DFT results

ZnNaKSe2 (space group C2/c), (001) face, d_slab = 10.8 Å by DFT-LDA → calculated band gap 1.8 eV
GaRu3NiY4 (space group Cm) by HSEsol → calculated band gap 0.0 eV
Pt4Ba2AsP (space group F222) by r²SCAN → calculated band gap 0.0 eV
Ti3Hf3Ge2Si (space group P-62m), (10-10) face, d_slab = 12.1 Å by r2SCAN+SOC → calculated band gap 0.0 eV
Nb2BaO6 (space group C2/m), (010) face, d_slab = 7.8 Å by r²SCAN → calculated band gap 4.1 eV; vs experiment: bulk Nb2BaO6 (C2221): band gap 3.84 eV (powder, diffuse reflectance)
BZrN2Cl (space group I-4m2), (100) face, d_slab = 7.8 Å by GLLB-SC → calculated band gap 4.5 eV
Au3K2CsC6 (space group C2/m) by GAM → calculated band gap 2.2 eV
Ga2Ag2SeTe3 (space group C2) by AM05 → calculated band gap 0.3 eV